Calculated properties

GLLB-SC predicts that TiGeO4 (Cmmm) (under 7.5 GPa) has a calculated smallest direct gap of 3.269 eV.

revTPSS predicts that Pb2HfSnO6 (P4/mmm) (under 10 GPa) has a calculated smallest direct gap of 2.522 eV.

HSE06 gives WMoSSe3 (P3m1) a calculated smallest direct gap of 2.037 eV.

HSE06@PBE predicts that KSrCO3F (P-6m2) (under biaxial strain of -1% in the (0001) plane) has a calculated smallest direct gap of 5.891 eV. In experiments on unstrained KSrCO3F (P-6m2), the optical gap is 6.36 eV (single crystal, UV transmission cut-off wavelength).

r2SCAN predicts that t-HfO2 (under biaxial strain of +4.5% in the (001) plane) has a calculated smallest direct gap of 3.975 eV. When unstrained HfO2 (phase not stated) is measured, the smallest direct gap is 5.9 eV.

LAK gives NaCl-type NaBr (under biaxial strain of -1.2% in the (001) plane) a calculated smallest direct gap of 5.342 eV. In experiments on unstrained NaBr (NaCl structure, Fm-3m), the band gap is 7.5 eV.

PBE0 predicts that YTaO4 (I-4m2) has a calculated smallest direct gap of 5.257 eV. Experiment gives YTaO4 (C2/c) a band gap of 5.0 eV (transmittance).

PBE0@PBE predicts that ordered Mg0.25Zn0.75O (Cm) (under biaxial strain of +1.5% in the (001) plane) has a calculated smallest direct gap of 3.635 eV. In experiments on Mg0.25Zn0.75O (alloy, P63mc), the band gap is 3.83 eV (film, optical absorption).